Relaxed structures from a DFT study of Cr on Y's site in Y3Al5O12 (Ia-3d)

They can include metastable forms and reference structures, such as a clean host or a free molecule. Learned potentials proposed many of the starting structures, and made any amorphous part.

A periodic cell (Al40CrO96Y23, charge +2, atomic moments summing to 1 μB), relaxed in r2SCAN with forces of up to 0.11 eV/Å left:
160
Lattice="0 0 -12.0104 0 12.0104 0 12.0104 0 0" pbc="T T T"
Al 9.015 1.495 -11.973
Al 3.006 4.493 -11.985
Y 9.011 4.499 -12.002
Al 6.008 6.002 -12.004
Al 5.989 12.008 -11.996
O 0.592 7.769 -11.683
O 5.361 1.771 -11.595
O 6.612 4.208 -11.627
O 11.423 10.238 -11.638
O 1.785 11.594 -11.477
O 7.781 0.363 -11.383
O 4.214 5.635 -11.37
O 10.228 6.372 -11.404
O 9.655 2.61 -10.761
O 2.396 3.354 -10.758
O 8.433 8.655 -10.792
O 3.634 9.37 -10.795
Al 11.947 8.952 -10.577
Y 0.028 3.038 -10.501
Al 6.02 2.988 -10.495
Y 6.019 9.005 -10.519
O 0.372 5.399 -10.221
O 6.373 6.622 -10.206
O 5.566 11.413 -10.197
O 11.989 0.675 -9.928
O 8.648 4.785 -9.602
O 2.605 7.248 -9.61
O 9.464 10.826 -9.602
O 3.137 1.17 -9.474
O 1.261 9.394 -9.472
O 7.239 2.387 -9.359
O 4.787 3.574 -9.372
O 10.809 8.396 -9.37
Y 7.509 0.009 -9.003
Al 10.61 0.006 -8.967
Al 9.029 2.996 -8.994
Al 3.022 3.058 -8.978
Al 1.484 6.013 -9
Y 4.523 6.017 -8.986
Al 7.52 6.01 -9.004
Y 10.504 6.008 -9.001
Al 3.042 9.036 -9.013
Al 9.026 9.025 -9.005
Al 4.407 11.992 -8.993
Cr 1.499 0.413 -8.706
O 10.825 3.619 -8.636
O 4.786 8.475 -8.632
O 7.245 9.637 -8.647
O 1.241 2.362 -8.526
O 9.437 1.201 -8.389
O 2.624 4.807 -8.41
O 8.646 7.234 -8.399
O 3.099 10.896 -8.432
O 5.567 0.6 -7.805
O 6.374 5.401 -7.796
O 0.369 6.623 -7.786
O 11.874 11.428 -7.839
Y 6.018 3.018 -7.492
Al 11.974 3.025 -7.455
Y 0.027 8.987 -7.5
Al 6.03 9.036 -7.506
O 3.633 2.69 -7.213
O 8.423 3.371 -7.211
O 2.411 8.655 -7.232
O 9.649 9.411 -7.231
O 1.783 0.496 -6.774
O 10.231 5.642 -6.603
O 4.227 6.389 -6.624
O 7.772 11.653 -6.619
O 11.396 1.781 -6.364
O 0.612 4.229 -6.362
O 6.615 7.809 -6.38
O 5.367 10.245 -6.4
Al 5.98 0.009 -6.013
Al 11.997 0.012 -5.995
Y 8.989 1.512 -5.992
Al 3.034 1.561 -6.014
Y 3.017 4.533 -5.965
Al 9.016 4.512 -5.991
Al 0.004 6.015 -5.997
Al 6.013 6.017 -5.993
Al 3.012 7.518 -6.012
Y 9.014 7.515 -6.002
Y 2.979 10.509 -5.99
Al 8.99 10.517 -6.019
O 6.583 1.791 -5.64
O 5.407 4.232 -5.621
O 11.42 7.815 -5.647
O 0.628 10.254 -5.644
O 4.168 0.369 -5.411
O 7.796 5.646 -5.401
O 1.797 6.39 -5.402
O 10.232 11.641 -5.45
O 2.391 2.639 -4.787
O 9.618 3.374 -4.778
O 3.609 8.658 -4.803
O 8.4 9.392 -4.796
Al 6 3.008 -4.49
Y 12.008 3.019 -4.483
Al 0.007 9.028 -4.512
Y 6.003 9.019 -4.502
O 0.402 0.599 -4.258
O 11.647 5.403 -4.22
O 5.635 6.62 -4.212
O 6.358 11.42 -4.22
O 8.639 1.208 -3.616
O 3.37 4.784 -3.597
O 9.38 7.224 -3.61
O 2.637 10.795 -3.619
O 4.78 2.395 -3.365
O 7.22 3.596 -3.354
O 1.215 8.41 -3.383
O 10.793 9.629 -3.389
Y 4.502 -0.001 -2.988
Al 7.497 0.005 -2.997
Al 2.999 3 -2.988
Al 9.006 2.998 -2.989
Y 1.501 6.001 -2.998
Al 4.508 6.002 -2.997
Y 7.507 6.005 -2.995
Al 10.506 6 -3.007
Al 3.009 9.005 -3.007
Al 9.009 9.011 -3.004
Al 1.51 12.008 -3.02
Y 10.505 12.007 -3.027
O 10.798 2.365 -2.626
O 1.208 3.594 -2.619
O 7.227 8.415 -2.633
O 4.791 9.612 -2.631
O 2.62 1.212 -2.384
O 9.38 4.783 -2.39
O 3.37 7.218 -2.405
O 8.65 10.816 -2.384
O 6.371 0.61 -1.773
O 5.632 5.393 -1.775
O 11.643 6.597 -1.795
O 0.359 11.404 -1.826
Y 5.997 2.993 -1.488
Al 12.005 2.979 -1.489
Y 0.003 8.991 -1.534
Al 6.008 9.008 -1.499
O 8.418 2.615 -1.193
O 3.598 3.356 -1.192
O 9.626 8.644 -1.217
O 2.404 9.361 -1.227
O 1.795 5.621 -0.597
O 7.795 6.371 -0.592
O 4.214 11.642 -0.61
O 10.276 0.371 -0.483
O 11.411 4.198 -0.356
O 5.403 7.786 -0.37
O 6.604 10.225 -0.355
O 0.595 1.765 -0.336
Al 0.071 11.966 -0.064
Y 2.968 1.478 -0.012
Al 12.009 5.991 -0.014
Y 3.012 7.497 -0.033
Al 9.015 7.507 -0.004
Al 3.023 10.482 -0.012
Y 9.014 10.515 -0.001

A periodic cell (Al20CrO48Y11, charge +1, atomic moments summing to 1.8 μB), relaxed in r2SCAN with forces of up to 0.22 eV/Å left:
80
Lattice="6.0052 6.0052 -6.0052 6.0052 6.0052 6.0052 6.0052 -6.0052 -6.0052" pbc="T T T"
O 11.828 0.582 -10.135
Al 10.574 0.001 -9.017
Al 9.027 2.995 -9.004
Al 14.985 2.986 -8.999
O 13.23 2.321 -8.618
O 9.42 1.199 -8.407
Al 12.008 2.975 -7.501
O 8.416 3.373 -7.213
O 7.78 -0.365 -6.612
O 6.617 -4.224 -6.373
O 11.405 1.769 -6.371
O 12.601 4.21 -6.377
Al 9.001 -1.503 -6.012
Y 9.009 1.499 -6.012
Al 9.013 4.493 -5.977
Y 15.012 4.505 -6.008
Al 6.029 5.997 -5.991
Al 11.993 5.998 -5.999
O 6.601 1.802 -5.63
O 10.243 -0.378 -5.449
O 13.785 6.371 -5.403
O 7.787 5.608 -5.308
O 8.404 -2.637 -4.787
O 14.422 2.625 -4.807
O 9.618 3.363 -4.775
Y 6.028 -3 -4.5
Al 6.008 3.044 -4.513
Y 12.015 3.003 -4.506
O 6.37 -0.604 -4.228
O 12.399 0.594 -4.233
O 11.601 5.402 -4.204
O 8.623 1.227 -3.602
O 15.426 4.802 -3.611
O 9.183 7.12 -3.585
O 4.824 2.408 -3.371
O 7.23 3.734 -3.391
O 13.239 8.402 -3.37
Y 4.507 -0.004 -3.004
Al 7.495 0.001 -3.004
Y 10.509 -0.002 -3.005
Al 3.024 3.007 -3.014
Al 8.993 3.015 -3.014
Cr 7.511 5.954 -2.998
Al 10.449 6.01 -3.005
Y 13.514 6.004 -3.005
O 4.811 -2.404 -2.637
O 10.782 2.439 -2.629
O 13.242 3.606 -2.641
O 8.631 -1.218 -2.408
O 2.643 1.222 -2.402
O 9.197 4.88 -2.422
O 5.825 5.416 -1.889
O 6.37 0.607 -1.781
O 11.601 6.611 -1.802
Y 6.022 2.985 -1.496
Al 12.023 3.005 -1.504
Y 12.012 9.005 -1.506
O 8.402 2.636 -1.227
O 3.631 3.39 -1.223
O 9.618 8.646 -1.237
O 7.789 6.386 -0.729
O 4.194 -0.366 -0.599
O 10.242 0.377 -0.568
O 11.386 4.221 -0.391
Y 2.982 1.501 -0.008
Al 9 1.499 -0.002
Y 8.994 4.497 0.013
Al 6.029 6.014 -0.022
Al 11.993 6.012 -0.007
Al 9.007 7.511 -0.045
O 5.38 1.783 0.389
O 6.613 4.224 0.362
O 11.402 10.242 0.357
O 10.195 6.371 0.592
O 9.634 2.611 1.217
Al 6.014 3.001 1.501
O 8.645 4.781 2.393
O 4.771 3.565 2.624
Al 7.521 6.006 2.998
O 6.39 5.41 4.221

A periodic cell (Al40CrO96Y23, charge -1, atomic moments summing to 3.5 μB), relaxed in r2SCAN with forces of up to 0.12 eV/Å left:
160
Lattice="0 0 -12.0104 0 12.0104 0 12.0104 0 0" pbc="T T T"
Al 5.999 0 -12.007
Y 2.986 1.484 -11.974
Al 9.009 1.495 -11.998
Y 9.018 4.495 -11.999
Al 0.001 5.995 -12.008
Al 9.004 7.505 -12.008
Y 9.017 10.508 -11.999
Al 0.03 11.993 -12
O 0.599 7.78 -11.663
O 5.41 1.785 -11.638
O 6.61 4.216 -11.635
O 11.395 10.206 -11.649
O 1.796 11.606 -11.514
O 7.789 0.362 -11.401
O 4.224 5.635 -11.414
O 10.219 6.373 -11.404
O 9.622 2.618 -10.784
O 2.394 3.389 -10.804
O 8.403 8.642 -10.795
O 3.616 9.371 -10.813
Y 0.039 2.968 -10.468
Al 6.006 2.998 -10.503
Y 5.996 9.02 -10.512
Al 11.992 8.98 -10.523
O 11.777 0.565 -10.175
O 0.374 5.411 -10.221
O 6.375 6.616 -10.223
O 5.606 11.411 -10.212
O 3.316 1.228 -9.651
O 8.635 4.787 -9.616
O 2.647 7.211 -9.626
O 9.408 10.807 -9.608
O 7.225 2.391 -9.371
O 4.788 3.601 -9.376
O 10.78 8.391 -9.381
O 1.207 9.528 -9.413
Cr 1.514 11.831 -9.181
Al 4.427 0.022 -9.019
Y 7.508 -0.001 -9.01
Al 2.975 2.985 -9
Al 9.019 2.995 -9.002
Al 1.509 6.005 -9.005
Y 4.504 6.007 -9.007
Al 7.507 6.005 -9.01
Y 10.516 6.002 -9.004
Al 2.974 9.02 -9.025
Al 9.014 9.013 -9.009
Al 10.59 12 -8.987
O 1.22 2.545 -8.615
O 10.778 3.619 -8.624
O 4.777 8.439 -8.644
O 7.224 9.619 -8.648
O 9.409 1.202 -8.41
O 2.663 4.816 -8.388
O 8.636 7.218 -8.401
O 3.245 10.842 -8.44
O 5.605 0.601 -7.807
O 6.374 5.404 -7.794
O 0.372 6.6 -7.791
O 11.682 11.363 -7.77
Y 5.992 2.999 -7.506
Al 12.005 3.024 -7.491
Y 0.014 9.049 -7.523
Al 6.003 9.021 -7.514
O 3.62 2.639 -7.209
O 8.402 3.368 -7.218
O 2.394 8.644 -7.227
O 9.6 9.379 -7.222
O 10.217 5.638 -6.607
O 4.223 6.39 -6.606
O 7.787 11.649 -6.618
O 1.781 0.392 -6.468
O 11.39 1.8 -6.369
O 6.607 7.802 -6.383
O 5.392 10.235 -6.39
O 0.596 4.231 -6.343
Al 0.024 0.008 -6.024
Al 5.994 0.007 -6.014
Al 3.006 1.516 -5.985
Y 9.02 1.503 -6.01
Y 3.002 4.515 -6.014
Al 9.004 4.504 -6.004
Al 6.004 6.011 -6.007
Al 12.009 6.013 -6.003
Al 3.003 7.523 -6.008
Y 9.011 7.513 -6.01
Y 2.963 10.55 -6.038
Al 9.006 10.516 -6.01
O 6.61 1.791 -5.64
O 5.405 4.224 -5.633
O 11.397 7.795 -5.645
O 0.608 10.214 -5.616
O 4.233 0.384 -5.39
O 7.791 5.641 -5.402
O 1.79 6.388 -5.399
O 10.222 11.643 -5.402
O 2.405 2.664 -4.778
O 9.607 3.376 -4.785
O 3.606 8.655 -4.795
O 8.402 9.383 -4.792
Y 0.001 2.994 -4.492
Al 6.008 3.005 -4.504
Y 5.994 9.02 -4.515
Al 12.003 9 -4.506
O 0.338 0.622 -4.193
O 11.64 5.409 -4.212
O 5.639 6.616 -4.218
O 6.378 11.404 -4.222
O 8.638 1.217 -3.605
O 3.371 4.796 -3.601
O 9.373 7.219 -3.607
O 2.628 10.797 -3.598
O 4.795 2.401 -3.37
O 7.221 3.607 -3.367
O 1.21 8.394 -3.376
O 10.788 9.603 -3.373
Al 1.491 0.003 -3.005
Y 4.496 0.005 -3.007
Al 7.505 0 -3.005
Y 10.507 0.002 -3.003
Al 3.003 3.005 -2.996
Al 9.008 3.002 -2.997
Y 1.501 6.006 -3.002
Al 4.506 6.008 -3.006
Y 7.505 6.005 -3.003
Al 10.506 6.005 -2.999
Al 3.002 9.009 -3.014
Al 9.005 9.009 -3.003
O 10.789 2.404 -2.619
O 1.212 3.61 -2.62
O 7.219 8.406 -2.639
O 4.794 9.614 -2.636
O 2.628 1.217 -2.408
O 9.373 4.791 -2.392
O 3.374 7.221 -2.407
O 8.637 10.797 -2.393
O 6.377 0.609 -1.79
O 5.638 5.402 -1.79
O 11.638 6.602 -1.786
O 0.35 11.391 -1.803
Y 6 2.998 -1.495
Al 12.008 3.002 -1.486
Y 0 9.006 -1.51
Al 6.008 9.01 -1.504
O 8.406 2.627 -1.206
O 3.614 3.364 -1.215
O 9.605 8.636 -1.214
O 2.405 9.353 -1.231
O 10.236 0.366 -0.568
O 1.792 5.632 -0.613
O 7.794 6.37 -0.602
O 4.236 11.637 -0.619
O 0.605 1.783 -0.366
O 11.405 4.215 -0.353
O 5.406 7.793 -0.373
O 6.61 10.223 -0.368
Al 3.009 4.5 -0.008
Al 6.007 6.005 0
Y 3.002 7.499 -0.002
Al 3.023 10.494 -0.034

A periodic cell (Al20CrO48Y11, charge +2, atomic moments summing to 0.9 μB), relaxed in r2SCAN with forces of up to 0.18 eV/Å left:
80
Lattice="6.0052 6.0052 -6.0052 6.0052 6.0052 6.0052 6.0052 -6.0052 -6.0052" pbc="T T T"
O 11.898 0.508 -10.123
Al 10.576 0 -9.018
Al 9.028 2.992 -9.003
Al 14.981 3.006 -8.99
O 13.204 2.3 -8.618
O 9.435 1.199 -8.413
Al 11.99 2.977 -7.492
O 8.423 3.366 -7.216
O 7.778 -0.369 -6.611
O 6.609 -4.226 -6.363
O 11.411 1.77 -6.357
O 12.597 4.209 -6.375
Al 9.004 -1.502 -6.009
Y 9.005 1.489 -6.012
Al 9.03 4.484 -5.984
Y 15.014 4.511 -6.004
Al 6.04 5.983 -6.013
Al 11.992 5.996 -5.998
O 6.596 1.802 -5.631
O 10.248 -0.376 -5.45
O 13.784 6.373 -5.404
O 7.816 5.61 -5.307
O 8.408 -2.649 -4.786
O 14.424 2.627 -4.809
O 9.61 3.35 -4.776
Y 6.034 -2.97 -4.517
Al 5.989 3.042 -4.519
Y 12.016 3.005 -4.494
O 6.366 -0.615 -4.227
O 12.411 0.593 -4.235
O 11.587 5.406 -4.206
O 8.613 1.229 -3.6
O 15.439 4.801 -3.609
O 9.124 7.117 -3.514
O 4.822 2.4 -3.366
O 7.195 3.753 -3.383
O 13.241 8.402 -3.376
Y 4.501 0 -3.006
Al 7.488 0.002 -3.006
Y 10.512 0 -3.006
Al 3.024 3.008 -3.015
Al 8.984 2.997 -3.024
Cr 7.509 5.972 -2.971
Al 10.446 6.011 -3.006
Y 13.512 6.003 -3.003
O 4.815 -2.398 -2.645
O 10.774 2.445 -2.629
O 13.243 3.606 -2.637
O 9.137 4.888 -2.498
O 8.617 -1.22 -2.41
O 2.645 1.224 -2.391
O 5.88 5.498 -1.889
O 6.367 0.616 -1.781
O 11.587 6.608 -1.801
Y 6.027 2.958 -1.493
Al 12.017 3.004 -1.503
Y 12.014 9.002 -1.511
O 8.409 2.649 -1.225
O 3.646 3.398 -1.225
O 9.614 8.659 -1.237
O 7.82 6.383 -0.753
O 4.196 -0.365 -0.61
O 10.25 0.374 -0.561
O 11.369 4.225 -0.398
Y 2.977 1.506 -0.039
Al 9.006 1.497 -0.004
Y 8.99 4.494 0.043
Al 6.032 6.023 0.003
Al 11.992 6.014 -0.008
Al 9.027 7.519 -0.042
O 6.607 4.224 0.35
O 11.407 10.241 0.345
O 5.363 1.779 0.395
O 10.195 6.366 0.601
O 9.651 2.602 1.219
Al 6.01 3.002 1.5
O 8.648 4.778 2.382
O 4.766 3.559 2.624
Al 7.53 6.005 2.997
O 6.401 5.409 4.219

A periodic cell (Al20CrO48Y11, charge +3), relaxed in HSE06 with forces of up to 0.15 eV/Å left:
80
Lattice="6.0052 6.0052 -6.0052 6.0052 6.0052 6.0052 6.0052 -6.0052 -6.0052" pbc="T T T"
O 11.949 0.401 -10.169
Al 10.635 -0.014 -8.955
Al 9.027 2.985 -9.002
O 13.227 2.631 -8.617
O 9.464 1.186 -8.408
Al 11.986 3.037 -7.48
O 8.41 3.333 -7.222
O 7.787 -0.372 -6.606
O 11.403 1.773 -6.379
O 6.631 -4.247 -6.335
O 12.571 4.237 -6.313
Al 9.004 -1.509 -5.998
Al 6.006 -0.01 -6.003
Al 11.971 0.002 -5.986
Y 9.003 1.489 -6.016
Al 9.075 4.422 -6.024
Y 14.99 4.542 -5.98
Al 11.97 6.008 -5.962
O 6.593 1.789 -5.659
O 10.235 -0.37 -5.442
O 13.776 6.37 -5.363
O 7.745 5.453 -5.349
O 8.461 -2.682 -4.773
O 14.479 2.696 -4.762
O 9.647 3.348 -4.766
Al 5.956 3.009 -4.567
Y 6.062 -2.929 -4.461
Y 12.032 3.01 -4.497
O 6.399 -0.607 -4.202
O 12.429 0.61 -4.243
O 11.55 5.411 -4.171
O 8.618 1.253 -3.607
O 15.471 4.824 -3.571
O 7.229 3.765 -3.5
Cr 7.491 5.625 -3.491
O 8.802 6.736 -3.52
O 4.851 2.411 -3.353
O 13.22 8.395 -3.372
Y 4.513 -0.024 -2.995
Y 10.517 0.039 -2.994
Al 7.486 0.054 -2.976
Al 3.046 3.045 -2.994
Al 9.059 2.953 -2.984
Y 13.519 6.008 -2.994
Al 8.91 -2.792 -2.923
Al 10.41 5.878 -2.924
O 4.773 -2.374 -2.626
O 10.819 2.394 -2.614
O 13.246 3.615 -2.627
O 2.657 1.225 -2.399
O 9.148 4.754 -2.369
O 8.678 -1.083 -2.342
O 6.047 5.443 -1.957
O 6.343 0.619 -1.759
O 11.55 6.592 -1.793
Y 6.041 2.955 -1.478
Al 12.044 2.992 -1.479
Y 12.005 8.976 -1.533
O 9.579 8.631 -1.252
O 8.373 2.605 -1.213
O 3.647 3.391 -1.211
O 4.158 -0.347 -0.589
O 10.235 0.391 -0.547
O 11.395 4.209 -0.373
O 7.764 6.469 -0.279
Al 11.979 -0.029 -0.085
Y 2.965 1.518 -0.113
Al 8.986 1.497 0.029
Y 9.007 4.455 0.065
Al 9.14 7.59 0.075
O 11.363 10.213 0.304
O 5.329 1.779 0.402
O 6.566 4.212 0.357
O 10.235 6.353 0.626
O 9.654 2.606 1.226
Al 5.974 2.995 1.51
O 8.646 4.779 2.382
O 4.734 3.553 2.647
Al 7.544 6.001 2.992
O 6.381 5.419 4.189

A periodic cell (Al20CrO48Y11, charge +2, net moment 1 μB), relaxed in HSE06 with forces of up to 0.13 eV/Å left:
80
Lattice="6.0052 6.0052 -6.0052 6.0052 6.0052 6.0052 6.0052 -6.0052 -6.0052" pbc="T T T"
O 12.215 0.522 -9.761
Al 9.047 2.973 -9.03
Al 10.615 -0.053 -8.903
O 13.269 2.338 -8.467
O 9.464 1.183 -8.435
Al 11.945 3.03 -7.436
O 8.444 3.321 -7.264
O 7.777 -0.366 -6.632
O 6.537 -4.218 -6.35
O 11.361 1.795 -6.34
O 12.601 4.232 -6.347
Al 9.021 4.494 -6.068
Al 8.979 -1.515 -6.015
Al 11.959 0.005 -5.958
Y 8.974 1.504 -6
Y 15.034 4.535 -5.983
O 6.563 1.78 -5.697
O 7.801 5.652 -5.675
O 10.206 -0.387 -5.419
O 13.804 6.373 -5.402
O 8.386 -2.665 -4.776
O 14.414 2.67 -4.809
O 9.577 3.4 -4.796
Y 6.047 -2.887 -4.535
Al 5.977 2.987 -4.535
Y 11.981 3.044 -4.49
O 12.395 0.625 -4.261
O 6.362 -0.598 -4.243
O 11.549 5.424 -4.201
O 8.662 1.187 -3.647
O 15.477 4.817 -3.607
O 4.756 2.377 -3.397
O 7.175 3.42 -3.384
O 9.063 7.162 -3.414
O 13.248 8.379 -3.393
Y 10.494 0.01 -3.061
Al 9.041 -2.918 -2.983
Y 4.502 0.027 -3.013
Al 7.495 0.024 -3.024
Al 8.907 2.999 -3.049
Al 10.39 5.966 -2.983
Y 13.51 6.012 -3.023
O 4.855 -2.41 -2.673
O 10.746 2.481 -2.649
O 13.22 3.618 -2.649
Cr 7.517 6.477 -2.627
O 8.627 -1.199 -2.416
O 2.606 1.211 -2.41
O 9.013 4.987 -2.383
O 6.377 0.621 -1.806
O 11.571 6.596 -1.83
O 5.847 5.451 -1.736
Y 6.047 2.986 -1.538
Al 11.989 3.011 -1.516
Y 12.032 8.992 -1.539
O 8.426 2.636 -1.205
O 3.608 3.392 -1.234
O 9.656 8.702 -1.22
O 7.786 6.52 -0.763
O 4.237 -0.37 -0.657
O 10.278 0.362 -0.56
O 11.375 4.233 -0.394
Y 2.962 1.477 -0.099
Al 5.987 0.014 -0.011
Al 9.035 1.496 -0.002
Y 8.973 4.485 0.012
Al 11.982 6.02 -0.044
Al 9.064 7.581 -0.009
O 11.448 10.26 0.346
O 5.362 1.782 0.368
O 6.64 4.237 0.38
O 10.169 6.36 0.572
O 9.693 2.606 1.207
Al 6.024 2.982 1.475
O 8.678 4.777 2.367
O 4.778 3.543 2.597
Al 7.527 5.987 2.933
Al 9.014 9.015 2.987
O 6.34 5.353 4.069
Al 6.104 5.929 5.779

A periodic cell (Al20CrO48Y11, charge +1, net moment 2 μB), relaxed in HSE06 with forces of up to 0.16 eV/Å left:
80
Lattice="6.0052 6.0052 -6.0052 6.0052 6.0052 6.0052 6.0052 -6.0052 -6.0052" pbc="T T T"
O 11.88 0.509 -10.168
Al 10.621 -0.009 -9
Al 9.021 2.996 -9.001
Al 14.927 3.02 -8.963
O 13.195 2.557 -8.624
O 9.452 1.187 -8.404
Al 11.99 3.028 -7.481
O 8.409 3.347 -7.207
O 7.792 -0.366 -6.609
O 6.626 -4.24 -6.357
O 11.426 1.775 -6.369
O 12.582 4.229 -6.321
Al 9.018 -1.503 -6.009
Y 9.032 1.482 -6.025
Al 9.044 4.45 -5.992
Y 14.997 4.514 -6
Al 11.981 6.003 -5.972
O 6.605 1.787 -5.647
O 10.265 -0.373 -5.472
O 13.783 6.377 -5.382
O 7.779 5.517 -5.272
O 8.43 -2.642 -4.792
O 14.443 2.672 -4.766
O 9.641 3.329 -4.782
Y 6.039 -2.987 -4.468
Al 5.97 3.003 -4.546
Y 12.026 2.992 -4.485
O 6.385 -0.616 -4.203
O 12.352 0.617 -4.165
O 11.582 5.416 -4.179
O 8.627 1.222 -3.598
O 15.443 4.814 -3.579
O 9.032 7 -3.611
O 7.232 3.727 -3.478
O 13.226 8.391 -3.352
O 4.838 2.407 -3.349
Cr 7.509 5.662 -3.336
Y 4.507 -0.009 -2.998
Al 7.498 0.002 -2.981
Y 10.507 0.007 -2.985
Al 3.032 3.022 -2.993
Al 9.025 2.973 -3.007
Al 10.398 5.994 -2.996
Y 13.514 5.999 -2.995
O 4.771 -2.375 -2.619
O 10.79 2.432 -2.608
O 13.239 3.611 -2.621
O 9.14 4.827 -2.477
O 8.666 -1.173 -2.37
O 2.65 1.22 -2.387
O 5.973 5.384 -1.979
O 6.358 0.603 -1.768
O 11.566 6.594 -1.802
Y 6.036 2.982 -1.487
Al 12.026 3.004 -1.479
Y 11.987 8.973 -1.504
O 8.385 2.637 -1.224
O 3.644 3.375 -1.208
O 9.59 8.632 -1.214
O 4.17 -0.358 -0.583
O 10.229 0.384 -0.555
O 11.389 4.216 -0.369
O 7.824 6.373 -0.436
Y 2.97 1.503 -0.008
Al 8.992 1.512 0.015
Y 8.974 4.525 0.028
Al 6.089 6.032 0.019
Al 11.998 5.998 0.008
Al 9.028 7.516 0.037
Al 11.992 11.992 -0.015
O 11.375 10.217 0.34
O 5.361 1.781 0.387
O 6.585 4.199 0.377
O 10.243 6.374 0.641
O 9.63 2.621 1.228
Al 5.993 2.984 1.517
O 8.63 4.791 2.401
O 4.747 3.52 2.647
Al 7.515 6.012 3.016
O 6.384 5.397 4.236

A periodic cell (Al20CrO48Y11, net moment 3 μB), relaxed in HSE06 with forces of up to 0.20 eV/Å left:
80
Lattice="6.0052 6.0052 -6.0052 6.0052 6.0052 6.0052 6.0052 -6.0052 -6.0052" pbc="T T T"
O 11.838 0.485 -10.167
Al 10.613 -0.024 -8.968
Al 9.019 2.991 -9.005
Al 14.959 2.978 -8.985
O 13.203 2.575 -8.627
O 9.438 1.191 -8.409
Al 11.997 3.03 -7.484
O 8.411 3.341 -7.215
O 7.79 -0.365 -6.619
O 11.412 1.793 -6.365
O 6.621 -4.235 -6.348
O 12.59 4.228 -6.322
Al 9.011 -1.498 -6.01
Y 9.026 1.475 -6.02
Al 9.052 4.46 -6.019
Y 15.002 4.508 -6.004
Al 11.997 6.008 -5.983
O 6.602 1.78 -5.652
O 10.24 -0.369 -5.434
O 13.796 6.377 -5.389
O 7.82 5.549 -5.345
O 8.406 -2.621 -4.802
O 14.433 2.672 -4.766
O 9.63 3.334 -4.795
Y 6.04 -3 -4.462
Al 5.961 2.976 -4.533
Y 12.023 2.991 -4.483
O 6.38 -0.611 -4.205
O 12.344 0.62 -4.171
O 11.596 5.422 -4.19
O 8.634 1.216 -3.6
O 15.426 4.806 -3.573
O 9.185 7.165 -3.62
O 7.194 3.649 -3.443
Cr 7.511 5.61 -3.387
O 13.227 8.379 -3.355
O 4.806 2.392 -3.35
Y 4.501 -0.005 -2.995
Al 7.507 -0.009 -2.986
Y 10.511 -0.01 -2.997
Al 3.015 3.012 -2.986
Al 9.01 2.986 -3.01
Al 10.407 6.031 -3.013
Y 13.51 5.999 -2.994
O 4.768 -2.382 -2.617
O 10.785 2.428 -2.609
O 13.227 3.606 -2.617
O 9.183 4.831 -2.504
O 8.674 -1.182 -2.369
O 2.636 1.212 -2.389
O 6.37 0.599 -1.778
O 5.823 5.374 -1.824
O 11.58 6.592 -1.798
Y 6.01 3.021 -1.481
Al 12.017 2.999 -1.475
Y 11.99 8.979 -1.512
O 8.393 2.646 -1.218
O 3.622 3.367 -1.203
O 9.605 8.633 -1.197
O 4.202 -0.362 -0.598
O 10.233 0.379 -0.559
O 11.389 4.214 -0.364
O 7.814 6.374 -0.416
Y 2.997 1.507 0.029
Al 9.001 1.513 0.01
Y 8.973 4.537 0.018
Al 6.059 6.015 -0.01
Al 11.999 5.994 0.002
Al 9.021 7.516 0.041
Al 12.008 11.99 -0.003
O 11.388 10.204 0.347
O 5.384 1.785 0.377
O 6.609 4.192 0.395
O 10.245 6.378 0.635
O 9.628 2.624 1.225
Al 6.001 2.983 1.518
O 8.631 4.788 2.405
O 4.771 3.557 2.646
Al 7.506 6.008 3.007
O 6.379 5.394 4.233

A periodic cell (Al20CrO48Y11, charge -1, net moment 4 μB), relaxed in HSE06 with forces of up to 0.15 eV/Å left:
80
Lattice="6.0052 6.0052 -6.0052 6.0052 6.0052 6.0052 6.0052 -6.0052 -6.0052" pbc="T T T"
O 11.763 0.616 -10.19
Al 10.596 -0.002 -9.01
Al 14.984 2.984 -9.003
O 13.223 2.547 -8.626
O 9.412 1.196 -8.42
Al 12.002 3.033 -7.499
O 8.414 3.333 -7.233
O 7.798 -0.365 -6.624
O 6.61 -4.204 -6.386
O 11.404 1.804 -6.376
O 12.607 4.226 -6.341
Al 9.015 -1.505 -6.024
Y 9.021 1.492 -6.012
Al 9.02 4.49 -6.04
Y 15.028 4.51 -6.005
Al 6.038 5.995 -5.991
O 6.601 1.777 -5.674
O 7.799 5.617 -5.554
O 10.237 -0.372 -5.441
O 13.803 6.37 -5.393
O 8.407 -2.624 -4.809
O 14.419 2.671 -4.783
O 9.617 3.369 -4.809
Y 6.032 -3.03 -4.485
Al 5.997 2.971 -4.517
Y 12.001 3.004 -4.496
O 6.381 -0.596 -4.215
O 12.348 0.625 -4.195
O 11.61 5.414 -4.202
O 8.674 1.189 -3.628
O 15.416 4.808 -3.597
O 9.26 7.184 -3.626
O 4.779 2.383 -3.375
O 7.218 3.46 -3.391
O 13.223 8.389 -3.372
Al 3.013 -3.009 -3.01
Y 4.499 0 -3.006
Al 7.521 -0.001 -3.006
Y 10.516 -0.001 -3.005
Al 3.013 3.007 -3.001
Al 8.979 3.019 -3.014
Cr 7.515 5.995 -3.014
Al 10.427 6.005 -3.006
Y 13.514 6.004 -3.005
O 4.78 -2.385 -2.635
O 10.783 2.438 -2.632
O 13.223 3.619 -2.638
O 8.675 -1.19 -2.383
O 2.627 1.21 -2.408
O 9.257 4.827 -2.388
O 6.382 0.595 -1.796
O 5.753 5.385 -1.822
O 11.61 6.596 -1.809
Y 6.03 3.029 -1.529
Al 12.006 3.018 -1.498
Y 12 9.005 -1.512
O 8.407 2.624 -1.202
O 3.61 3.362 -1.222
O 9.617 8.639 -1.203
O 4.232 -0.373 -0.623
O 10.238 0.37 -0.568
O 7.798 6.391 -0.456
O 11.404 4.221 -0.361
Al 5.997 0.004 0.003
Y 2.979 1.475 0.021
Al 9.016 1.505 0.013
Y 8.986 4.53 -0.026
Al 6.038 6.013 -0.02
Al 12.002 6 -0.009
Al 9.019 7.519 0.028
O 5.399 1.783 0.355
O 6.611 4.201 0.376
O 11.404 10.206 0.366
O 10.237 6.378 0.617
O 9.616 2.642 1.217
Al 6.001 2.985 1.493
O 8.632 4.793 2.402
O 4.779 3.566 2.627
Al 7.495 6.005 3
O 6.343 5.379 4.189
